Q: What does PBEsol+DMFT give for Cs2MnF2I4 in I4/mmm?
A: The largest long-lived d-shell local moment in the paramagnetic state is 3.416 μB and the maximum equal-time d-shell moment is 3.588 μB.

Q: What does MACE-MPA-0 (machine-learned potential) give for PtCo4In in P-6m2, no. 187?
A: The atomic volume is 13.4 Å³ per atom.

Task: estimate the HSE06 result for LaBi3Mo4N12 in C2, no. 5.
Answer: calculated Eg (direct) 1.894 eV

Task: estimate the PBEsol result for Mg7Bi2 in P-31m, no. 162.
Answer: formation enthalpy -0.05 eV atom⁻¹

Q: What does HSE06 give for cristobalite-type PNO in I2_12_12_1, no. 24?
A: The vt (polycrystal) is 4.705 km s⁻¹ and the Debye temperature from elastic wave velocities is 657.2 K.

Q: What does PBEsol give for Mn3Co3Ni2 in Immm (remark: doubtful)?
A: The near-Fermi-level density of states (DOS, window half-width ≈ 0.2 eV) is 1.097 states/eV per atom.

Q: What does PBEsol give for Cd4ZnSe5 in I-4, no. 82 ((001) in-plane biaxial strain of -1.2%)?
A: The directionally averaged hole effective mass (harmonic mean) is 0.150 m₀, the elastic strain energy is 1.376 meV per atom and the average in-plane stress (tensile positive) is -0.608 GPa.

Task: estimate the PBE+U result for SrTi2V2O9 in P1, no. 1.
Answer: largest local magnetic moment (spin contribution) 1.020 μB

Q: What does r2SCAN give for VSi4C5 in R3m, no. 160?
A: The formation enthalpy is -0.22 eV atom⁻¹.

Task: estimate the HSE06 result for Fe7Ir in P4/mmm, no. 123.
Answer: magnetization M 2.70 μB per atom

Task: estimate the HISS result for CrPtF6 in P-1, no. 2 (antiferromagnetic order between adjacent (001) planes).
Answer: largest local magnetic moment (spin contribution) 2.562 μB

Experiment gives SrO (Fm-3m) a volume of 17.19 Å³/atom (298 K, diffraction).
Task: estimate the PBEsol result for rock-salt SrO in Fm-3m, no. 225.
Answer: atomic volume 16.9 Å³ per atom

Task: estimate the PBEsol result for Ti2Te3 in R-3, no. 148.
Answer: unit cell dimension a 6.635 angstrom, c lattice constant 18.75 angstrom, density ρ 6.668 g/cm^3 and average distance from each atom to its closest neighbor 2.740 angstrom

Q: What does SevenNet-0 (machine-learned potential) give for Hf4NiAs in P4/mcc, no. 124 (remark: without LO-TO splitting)?
A: The top zone-centre optical mode is 288 cm-1.

Task: estimate the HSE06 result for BaMg2Si2O7 in C2/c, no. 15 (uniaxial [100] strain of -1%).
Answer: calculated Eg (direct) 6.603 eV

Q: What does PBEsol give for AuCd2AlTe4 in I-42m, no. 121 (remark: without LO-TO splitting)?
A: The top zone-centre optical mode is 293 cm-1.